Calculated properties

Ni₂YSi₂ (#139)
functional: DFT-PBEsol
density of states within about 0.2 eV of the Fermi level: 0.617 states/eV per atom

Sb₂STe₂ (#11)
functional: DFT-PBEsol
remark: doubtful: it includes the strain energy of another functional's geometry
formation energy: -0.12 eV/atom

SnVS₄ (#10), 2D sheet, layer count 1
functional: DFT-r2SCAN
work function: 6.29 eV

BiSb₃Se₂Te₄ (010) surface (#8), 4.2 Å thin film
functional: DFT (LDA)
electron affinity: 3.77 eV

Sc2GaBAl4N8 (I-4m2)
functional: revPBE
mean electron effective mass: 0.55 m_e

ZrTiCl8 (P2)
functional: PBE+D3(BJ)
formation energy: -1.78 eV/atom

Pt₃TiSi₄ (#6), substitutional gallium impurity at the silicon site (GaSi) (site 2 of 4), 1/16 substitution
functional: DFT-PBE
substitution energy: 0.05 eV

cadmium monoxide (#216)
functional: DFT-PBE
lattice constant a: 5.134 Å
density: 6.302 g/cm³
mean distance to the nearest neighbour: 2.223 Å
mean distance from Cd to its 4 nearest neighbours: 2.223 Å
lab value: CdO (rock-salt, Fm-3m): density = 8.15 g/cm³

lanthanum lutetium oxide (11-20) surface (#156), 7.5 Å thin film
functional: DFT-PBE
mean distance to the nearest neighbour: 2.166 Å
distance between the film's outermost nuclei: 6.011 Å
shortest distance between two atoms: 2.090 Å

Th₄O₄SeS₃ (#107)
functional: DFT-r2SCAN
mean electronic relative permittivity: 6.897
long-wavelength refractive index (mean over directions): 2.626

scheelite-type calcium molybdenum oxide (#88), substitutional nitrogen impurity at the oxygen site (NO), x_N = 12.5%
functional: DFT-PBEsol
net spin moment of the cell: 1 μB
largest spin moment on one atom: 0.622 μB

Zr4Al2CN (P-3m1), P substituting for C, 1 in 4
functional: DFT-PBEsol
substitution energy: 0.20 eV

Zn₃SeTe₂ (#156), neutral selenium-on-tellurium antisite (SeTe) (site 1 of 2), 24-atom cell, chemical potentials of the pure elements
functional: PET-OMat-S (machine-learned potential)
formation energy: -0.42 eV

Sc3CuS3Te2 (P-62m)
functional: MS2
remark: doubtful: it includes the strain energy of another functional's geometry
formation energy: -1.06 eV/atom

Nb₄As₃P (010) surface (#8), 8.5 Å thin film
functional: DFT-r2SCAN
surface energy: 2.52 J/m2

Pb₃Ge₈C (#6)
functional: DFT-r2SCAN
lattice constant a: 7.512 Å
lattice constant b: 4.046 Å
lattice constant c: 9.860 Å
β of the conventional cell: 98.09 °

Sn₄S₅Se₃ (#160), neutral sulfur-on-selenium antisite (SSe), 24 atoms per supercell
functional: PBE0@PBE
calculated widest gap near the Fermi level: 2.117 eV
calculated gap between filled and empty levels: 2.117 eV
lab value: undoped SnS1.25Se0.75 (alloy, P-3m1): optical gap = 1.71 eV (300 K, piezoreflectance)

AlGa₂As₃ (#8), substitutional germanium impurity at the arsenic site (GeAs) (next to 1 Al and 3 Ga), -1% biaxial strain in the (001) plane, 1/15 doping
functional: DFT-PBEsol
calculated widest gap near the Fermi level: 0.832 eV
calculated gap between filled and empty levels: 0.000 eV

Al₂Ga₃AsSb₄ (#8), neutral antimony-on-gallium antisite (SbGa) (site 3 of 3), 30 atoms per supercell
functional: DFT-PBEsol
mean outward shift of the defect site's first shell of neighbours: 0.256 Å
largest shift of a host atom: 0.275 Å

CsCl-type MgRh (Pm-3m), (110) surface, 4.4 Å film
functional: MACE-MPA-0 (machine-learned potential)
surface energy: 1.39 J/m2

CuTi (100) surface (#62), 10.4 Å thin film
functional: EAM (force field)
surface energy: 1.63 J/m2

TiZrN₂ (110) surface (#123), 11.0 Å thin film
functional: DFT-PBEsol
mean distance to the nearest neighbour: 2.143 Å
distance between the film's outermost nuclei: 8.946 Å
shortest distance between two atoms: 2.036 Å

AgLi₂P (#194), substitutional manganese impurity at the silver site (MnAg), 1/6 substitution
functional: DFT-PBEsol
lattice constant a: 4.248 Å
lattice constant c: 7.615 Å
mean distance from the doped site to its 9 nearest neighbours: 2.654 Å
change in volume per atom: -1.424 %

wurtzite aluminium nitride (#186)
functional: PBE0@PBE
calculated band gap: 6.17 eV
lab value: band gap = 6.2 eV (2H, 300 K)

GeSi₅N₈ (#82), neutral vacancy on the nitrogen sublattice (VN) (next to 1 Ge and 2 Si), 28-atom cell, chemical potentials of the pure elements
functional: AM05
remark: doubtful: it includes the strain energy of another functional's geometry
formation energy: 4.25 eV

Mo₄SSe₇ (#156), neutral selenium-on-molybdenum antisite (SeMo) (site 4 of 4), 36-atom cell, chemical potentials of the pure elements
functional: r2SCAN+D3(BJ)
formation energy: 5.45 eV

ZnLi₆O₄ (#137), substitutional copper impurity at the zinc site (CuZn), 1/4 substitution
functional: DFT-PBE
net spin moment of the cell: 1 μB
largest spin moment on one atom: 0.561 μB

MoW₃S₈ (#25), neutral molybdenum-on-tungsten antisite (MoW) (site 1 of 3), 24-atom cell, chemical potentials of the pure elements
functional: PET-OMat-S (machine-learned potential)
remark: doubtful: it includes the strain energy of another functional's geometry
formation energy: -0.22 eV

AlGaInAs₃ (#156), substitutional silicon impurity at the gallium site (SiGa), 1/4 substitution
functional: PBE0
remark: doubtful: a missing or small moment may come from starting with too little spin, or none
net spin moment of the cell: 0.000 μB
largest spin moment on one atom: 0.000 μB

Cu₃Ni₂ (001) surface (#71), 18.6 Å thin film
functional: DFT-PBEsol
work function: 4.81 eV

SnNaSb (#186), neutral tin-on-sodium antisite (SnNa), 24-atom cell, chemical potentials of the pure elements
functional: DFT-PBEsol
formation energy: 1.09 eV

Mg3Au (P63/mmc), (0001) surface, 8.5 Å film
functional: SevenNet-l3i5 (machine-learned potential)
surface energy: 0.61 J/m2